Simulation summary

Within SevenNet-0 (machine-learned potential), wurtzite ZnO (P63mc) is found to have a volume of 12 Å³/atom. Experimentally, ZnO (P63mc) has a volume of 11.90 Å³/atom (293 K, diffraction).